Computed values

As measured, CuNaO2 (C2/m) has a volume of 11.45 Å³/atom (diffraction).
Task: estimate the GGA-PBE result for CuNaO2 [C2/m].
Answer: volume 12.2 Å³/atom

Q: What does GGA-PBEsol give for CoMn [P-6m2]?
A: The volume is 10.0 Å³/atom.

Q: What does GGA-PBEsol give for NiPtSi2 [P4mm]?
A: The volume is 12.9 Å³/atom.

When ZnTe (F-43m) is measured, the volume is 28.22 Å³/atom (diffraction).
Task: estimate the PET-MAD-S 1.6 (machine-learned potential) result for ZnTe [F-43m].
Answer: volume 28.5 Å³/atom

Q: What does PBE+D3(BJ) give for SnTiS4 [P2/m]?
A: The volume is 20.5 Å³/atom.

As measured, BN (F-43m) has a volume of 5.91 Å³/atom (diffraction).
Q: What does GGA-PBE give for BN [F-43m]?
A: The volume is 5.9 Å³/atom.

Q: What does GGA-PBEsol give for Sn4Ni3Au [P2/m]?
A: The volume is 18.0 Å³/atom.

Task: estimate the GGA-PBE result for WVSi4 [C2/m].
Answer: volume 13.3 Å³/atom

Task: estimate the GGA-PBEsol result for ordered PbS0.5Se0.5 [P4/nmm].
Answer: volume 27.1 Å³/atom

Q: What does GGA-PBEsol give for Ni2PdPtSi2Ge2 [Pm]?
A: The volume is 13.9 Å³/atom.

Task: estimate the GGA-PBEsol result for ordered Si0.5Ge0.5O2 [Cmmm].
Answer: volume 8.6 Å³/atom

Q: What does PBE+D3(BJ) give for ordered InSe0.5S0.5 [P-3m1]?
A: The volume is 27.6 Å³/atom.